DFT results

When cubic KF (potassium fluoride) (Fm-3m, No. 225) is calculated with PBE+D4, the volume is 19.6 Å³ per atom. In experiments on it, the volume is 19.11 Å³/atom (diffraction).

We ran PET-MAD-S 1.6 (machine-learned potential) on the neutral Ba vacancy (V_{Ba}) in tetragonal Ba2TiNbO6 (P4/mmm, No. 123) (pure-element reservoirs, 30-atom supercell) and found that its formation energy is 3.77 eV.

When CsBC7 (Amm2) is calculated with PET-OMat-S (machine-learned potential), the volume is 15.0 Å³ per atom.

We ran MACE-MPA-0 (machine-learned potential) on Mg2SnZn9O12 (P31m) and found that its formation energy is -1.70 eV per atom.

When cuprite cuprous oxide is calculated with HSE, the theoretical widest gap near the Fermi level is 2.042 eV and the theoretical gap between filled and empty levels is 2.042 eV. In the lab, Cu2O (Pn-3m) shows a band gap of 2.2 eV (cuprite).

When a 2D slab of graphite (carbon) (P6_3/mmc, No. 194) (3 layers thick) is calculated with LDA, the work function is 4.52 eV. Experimentally, C (graphene, P63/mmc) has a work function of 4.6 eV (monolayer).

When a (0 0 1) slab of monoclinic HfTiO4 (hafnium titanate) (P2/c, No. 13) (10.1 Å thick) is calculated with GGA-PBEsol, the ionization potential is 6.06 eV.

When a 2D slab of monoclinic HfSnSe2Te2 (P2/m, No. 10) (2 layers thick) is calculated with RPBE (remark: doubtful: the k-mesh, or the interpolation on it, may be too coarse), the density of states within about 0.2 eV of the Fermi level is 0.322 states/eV per atom.